crystal	symmetry	case	method	remark	result	observed
monoclinic Al3ScN4	Cm	-	r2SCAN	-	net magnetic moment 0.0 μB per atom	-
tetragonal Bi4Sc5Se	I4/mmm	-	r2SCAN	-	volume 26 Å³ per atom	-
wurtzite AlN	-	-	the relaxation of a second structure type (r2SCAN)	-	computed change of the functional's gap to the rock-salt form 0.64 eV; change of volume to the rock-salt form -20.9 %	-
HfCuSi2	P4/nmm	(113) surface	r2SCAN	-	surface energy 1.7 J/m²	-
tetragonal Zr3GeO8	I-42m	-	G0W0 with spin-orbit coupling	-	computed band gap 6.2 eV	-
hexagonal WN2	P6422	-	HSE06	-	computed band gap 1.6 eV	-
A15 Mo3Sn	Pm-3n	-	the RPA on formation and cohesion (on r2SCAN's orbitals)	from white Sn	formation energy by the RPA -0.03 eV per atom	-
trigonal Nb4Sr5O15	P-3c1	-	G₀W₀@r2SCAN	-	least direct gap by G0W0 from r2SCAN 4.90 eV; excess of the least direct gap over the band gap by G0W0 from r2SCAN 0.04 eV	optical gap 4.04 eV (at an unstated temperature, from the onset of diffuse reflectance, on a powder)